Calculations on BaHSBr (P63mc) with MS0 yield a V/N of 30.3 Å³ per atom. With optB88-vdW, we obtain for PbSnO3 (R-3, No. 148) (remark: doubtful: it relaxed to a cell whose proportions differ from the given one's by over 8%) a V/N of 16.5 Å³ per atom. When PbSnO3 (Fd-3m) is measured, the volume is 15.39 Å³/atom (diffraction).